Computed values

GGA-PBEsol run on (11-20)-oriented trigonal ordered InP0.5Sb0.5 surface (space group P3m1, No. 156), 6.6 Å film finished: E_vac − E_CBM = 4.40 eV
HSE run on orthorhombic Cu2MnSnS4 (space group Fmm2, No. 42) finished: largest single-site spin moment (m_max) = 4.253 Bohr magnetons [measured: Cu2MnSnS4 (I-42m): ordered moment 4.28 μB (for Mn, at 2 K, by neutron diffraction, on a single crystal)]